1. tetragonal Ru-Ni compound RuNi (space group P4/mmm), (110) facet, 7.3 Å film: r2SCAN work function 4.95 eV
2. cubic ordered Mg0.5Cd0.5Ag (space group Fm-3m): r2SCAN lattice constant a 6.640 Å; vs lab value: a = 6.639 Å (diffraction)
3. orthorhombic calcium fluoride CaF2 (space group Pnma): PBEsol formation energy -3.93 eV/atom; vs lab value: CaF2 (fluorite, Fm-3m): formation enthalpy -4.2425 eV/atom (298.15 K)
4. WMoS2Se2 (space group P3m1), Sc substituting for Mo, 1 in 4: PBE+D3(BJ) (remark: doubtful: the moment doesn't fit the electron count, so bands are partly filled on this k-mesh) net spin moment of the cell 2.064 μB, largest spin moment on one atom 0.393 μB
5. rhombohedral Fe-Pd compound FePd (space group R-3m), (11-20) facet, 8.0 Å film: PBEsol density of states within about 0.2 eV of the Fermi level 0.843 states/eV per atom, spin polarisation near the Fermi level -67.10 %
6. Pt3TeSe5 (space group P3m1): rev-vdW-DF2 density of states within about 0.4 eV of the Fermi level 0.329 states/eV per atom
7. monoclinic cesium potassium rubidium sulfide Cs2KRbS6 (space group Cm), (010) facet, 15.3 Å film: PBEsol surface energy 0.23 J/m2
8. LiZn3 (space group P63/mmc), neutral Li vacancy, 24-atom cell, Zn-rich: MACE-MPA-0 (machine-learned potential) formation energy 0.37 eV
9. LiRuGa2, (110) film, about 11 Å thick: LDA density of states within about 0.2 eV of the Fermi level 0.463 states/eV per atom
10. hexagonal close-packed Al: LDA volume 16.0 Å³/atom; vs lab value: Al (Fm-3m): volume 16.60 Å³/atom (diffraction)
11. Hf2TiCN2 (space group Imm2), (010) surface, 4.5 Å film: PBE+rVV10L (remark: doubtful: it includes the strain energy of another functional's geometry) surface energy 1.92 J/m2
12. tetradymite-type Bi2SeTe2 (space group R-3m), sheet, 2 layers: PBE+D3(BJ) theoretical band gap 0.49 eV; vs lab value: bulk Bi2SeTe2 (R-3m): band gap 0.29 eV (maximum of Bi2Te3-Bi2Se3 solid solutions, near this composition)
13. rhombohedral indium gallium magnesium oxide InGaMgO4 (space group R3m), (11-20) facet, 6.7 Å film: r2SCAN theoretical band gap 2.32 eV
14. hexagonal Cu-Zn compound CuZn3 (space group P6_3/mmc), (0001) facet, 8.6 Å film: PBE mean distance to the nearest neighbour 2.661 Å, distance between the film's outermost nuclei 6.840 Å, shortest distance between two atoms 2.625 Å
15. Sr2CuO3 (space group Immm), (100) surface, 7.1 Å film: PBEsol work function 1.10 eV
16. Pt3Pd2 (space group C2/m), Li substituting for Pd, 1 in 12: r²SCAN+rVV10 density of states within about 0.4 eV of the Fermi level 1.318 states/eV per atom
17. tetragonal ordered Hf0.75Zr0.25O2 (space group P-4m2), neutral vacancy on the oxygen sublattice (site 1 of 4), 48-atom cell, from the pure elements: MACE-MPA-0+D3(BJ) (machine-learned potential) formation energy 4.54 eV
18. CsCdBr3 (space group P63/mmc): PBEsol lattice constant a 7.619 Å, lattice constant c 6.703 Å; vs lab value: a = 7.681, c = 6.726 Å
19. orthorhombic Ru-Pt compound Ru2Pt (space group Immm), (001) facet, 4.1 Å film: PBEsol density of states within about 0.2 eV of the Fermi level 1.734 states/eV per atom
20. hexagonal niobium molybdenum sulfide NbMoS4 (space group P-6m2): GFN1-xTB (tight binding) density of states within about 0.4 eV of the Fermi level 0.469 states/eV per atom
21. monoclinic yttrium scandium indium nitride YSc2In2N5 (space group C2/m), (100) facet, 18.7 Å film: PBEsol mean distance to the nearest neighbour 2.218 Å, distance between the film's outermost nuclei 17.38 Å, shortest distance between two atoms 2.016 Å
22. HfZrSSe3 (space group P3m1), neutral S vacancy, under +0.75% of biaxial strain in the (0001) plane, 24-atom cell, from the pure elements: PET-OMat-S+D3(BJ) (machine-learned potential) formation energy 3.90 eV
23. CoPd (space group R-3m), (10-10) surface, 4.6 Å film: MACE-MPA-0 (machine-learned potential) surface energy 1.64 J/m2
24. monoclinic KO3Cl (space group P21/m), (010) surface, 8.4 Å film: PBE0@PBE theoretical band gap 7.47 eV; vs lab value: bulk KO3Cl (P21/m): band gap 8.0 eV (reflection and photoemission yield spectra)
25. orthorhombic Mg-Cu-Sn compound Mg6CuSn (space group Amm2): revPBE density of states within about 0.4 eV of the Fermi level 0.392 states/eV per atom
26. Al3PAs2 (space group I-4m2), neutral As vacancy, 54-atom cell, from the pure elements: PBEsol formation energy 3.83 eV
27. trigonal cesium rubidium hafnium fluoride CsRbHfF6 (space group P3m1): PBEsol (remark: doubtful: it includes the strain energy of another functional's geometry) formation energy -3.42 eV/atom
28. TaNb5O9Se3 (space group P31m): PBE+D3(BJ) volume 14.2 Å³/atom
29. MnCoNi2 (space group Pmmm): SevenNet-0 (machine-learned potential) (remark: not the ground state; without LO-TO splitting) highest zone-center phonon frequency 250 cm-1
30. SrAl4 (space group I4/mmm): PBE volume 22.4 Å³/atom
31. FeCo2 (space group P-3m1): PBE volume 11.3 Å³/atom
32. ZrO2 (space group Pca21), neutral O vacancy (3-fold site), 24-atom cell, O-rich: PBEsol formation energy 6.18 eV